1. CsAgZrS<sub>3</sub> in P2<sub>1</sub>/m, #11: r2SCAN + spin-orbit coupling E<sub>g</sub> (r2SCAN+SOC) 1.10 eV
2. potassium fluorochromate in P1, #1: r2SCAN + spin-orbit coupling E<sub>g</sub> (r2SCAN+SOC) 3.03 eV
3. RbScTe<sub>2</sub> in P6<sub>3</sub>/mmc, #194: r2SCAN + spin-orbit coupling E<sub>g</sub> (r2SCAN+SOC) 0.88 eV
4. Ba<sub>2</sub>Sr<sub>3</sub>Nb<sub>10</sub>O<sub>30</sub> in P1, #1: r2SCAN + spin-orbit coupling E<sub>g</sub> (r2SCAN+SOC) 2.66 eV; vs lab value: Ba0.4Sr0.6Nb2O6 (tetragonal tungsten bronze, P4bm): band gap 3.35 eV (ceramic, UV-visible absorption)